Calculated properties

When MnP-type platinum silicide is calculated with PET-OMAD-S (machine-learned potential), the V/N is 14.9 A^3/atom. Measurements on it find a volume of 14.95 Å³/atom (diffraction). We ran PBE on Al2As5B3 (100) (space group C2) (4.1 Å thin film) and found that its γ_surf is 0.99 J/m². We ran PBEsol on the neutral V_Si defect (site 1 of 2) in HfO8Si2Zr (space group I-4m2) (36-atom supercell) and found that its average outward displacement of the defect's nearest neighbors is 0.044 Å and its maximum change in position of a host atom is 0.072 Å. When zinc-blende mercury sulfide (110) (12.5 Å thin film) is calculated with HSE03, the electron affinity χ is 4.87 eV.